{"formula": "Au1 Cs1 Mg1 Te2", "sg": "Cmme, No. 67", "xc": "HSE06 hybrid DFT", "calculated E_g [eV]": 2.9}
{"formula": "Cl12 Fe3 K4", "sg": "I4/m, No. 87", "xc": "r2SCAN+U+rVV10", "calculated E_g [eV]": 1.2}
{"formula": "Ca2AsCl", "sg": "R-3m", "xc": "HSEsol", "calculated E_g [eV]": 2.0}
{"formula": "B2 O6 Zn1 Zr1", "sg": "P-31c, No. 163", "xc": "GGA-PBE", "calculated E_g [eV]": 4.2}
{"formula": "Ba2 O6 Po1 Pu1", "sg": "C2/m, No. 12", "xc": "HSE06 hybrid DFT", "calculated E_g [eV]": 2.9}
{"formula": "tantalum dinitride", "sg": "C2/m, No. 12", "xc": "r2SCAN meta-GGA", "calculated E_g [eV]": 0.0}
{"formula": "Hg1 O2 Rb2", "sg": "I4/mmm, No. 139", "xc": "GGA-PBE", "calculated E_g [eV]": 2.1}
{"formula": "S1 Sb1 U1", "sg": "P4/nmm, No. 129", "xc": "r2SCAN meta-GGA", "calculated E_g [eV]": 0.0}
{"formula": "AcMn2As2", "sg": "I4/mmm", "xc": "r2SCAN meta-GGA", "calculated E_g [eV]": 0.0}
{"formula": "Ca3Y7Si6", "sg": "P-62m", "xc": "r2SCAN meta-GGA", "calculated E_g [eV]": 0.0}
{"formula": "Hf2 In1 Nb1 O8", "sg": "P2, No. 3", "xc": "r2SCANh", "calculated E_g [eV]": 4.5}
{"formula": "Zr2Br3Cl3", "sg": "P-62m", "xc": "HSE06 hybrid DFT", "calculated E_g [eV]": 0.1}
{"formula": "I2 N1 Na1 Sr2", "sg": "P-3m1, No. 164", "xc": "HSE06 hybrid DFT", "calculated E_g [eV]": 2.7}
{"formula": "Al4 As5 Ga5 Te6", "sg": "C2, No. 5", "xc": "HSE06 hybrid DFT", "calculated E_g [eV]": 1.8}
{"formula": "Ba1 Be1 O7 P2", "sg": "C2, No. 5", "xc": "DD-r2SCANH with spin-orbit coupling", "calculated E_g [eV]": 9.9}
{"formula": "Lu2(SO4)3", "sg": "C2", "xc": "HSE06 hybrid DFT", "calculated E_g [eV]": 7.4}
{"formula": "Cs1 Cu1 Np1 Te3", "sg": "Cmcm, No. 63", "xc": "HSE06 hybrid DFT", "calculated E_g [eV]": 1.4}
{"formula": "Cu2 S3 Si1", "sg": "Cmc2₁, No. 36", "lab value": "Cu2 S3 Si1 (Cc): band gap 2.56 eV (powder)", "xc": "HSE06 hybrid DFT", "calculated E_g [eV]": 2.4}
{"formula": "Ba1 C1 F1 K1 O3", "sg": "P-6m2, No. 187", "xc": "HSE06 hybrid DFT", "calculated E_g [eV]": 5.7}
{"formula": "I3 Mo1 O1", "sg": "P4₂/mnm, No. 136", "xc": "r2SCAN+rVV10", "calculated E_g [eV]": 0.2}
{"formula": "Ba1 H2 O10 V2 Zn3", "sg": "R-3m, No. 166", "xc": "r2SCAN meta-GGA", "calculated E_g [eV]": 3.3}
{"formula": "Bi1 Ir1 Ti1", "sg": "F-43m, No. 216", "xc": "HSE06 hybrid DFT", "calculated E_g [eV]": 1.4}
{"formula": "In2 Pb1 Se4", "sg": "Cccm, No. 66", "xc": "HSE06 hybrid DFT", "calculated E_g [eV]": 2.4}
{"formula": "EuCuBeSi2", "sg": "P4/nmm", "xc": "GGA-PBE", "calculated E_g [eV]": 0.0}
{"formula": "Ag2 Cs2 F5", "sg": "P4/mmm, No. 123", "xc": "r2SCAN meta-GGA", "calculated E_g [eV]": 0.0}
{"formula": "Cu1 Na4 O4", "sg": "P-1, No. 2", "xc": "r2SCAN meta-GGA", "calculated E_g [eV]": 0.9}
{"formula": "Si1 Tc2 Zr1", "sg": "Cmcm, No. 63", "xc": "r2SCAN meta-GGA", "calculated E_g [eV]": 0.0}
{"formula": "ZnAl2SnN4", "sg": "I-4", "xc": "DD-RSH-CAM with spin-orbit coupling", "calculated E_g [eV]": 3.6}
{"formula": "Nb1 Rb1 S2", "sg": "P6₃/mmc, No. 194", "xc": "HSE06 hybrid DFT", "calculated E_g [eV]": 0.9}
{"formula": "N6 P2 Si1 Zr1", "sg": "C2/c, No. 15", "xc": "DD-r2SCANH with spin-orbit coupling", "calculated E_g [eV]": 4.2}
{"formula": "Cs2TlTaS4", "sg": "Cmc21", "xc": "HSE06 hybrid DFT", "calculated E_g [eV]": 3.5}
{"formula": "Na3B3OBr", "sg": "I4/mmm", "xc": "HSE06 hybrid DFT", "calculated E_g [eV]": 1.6}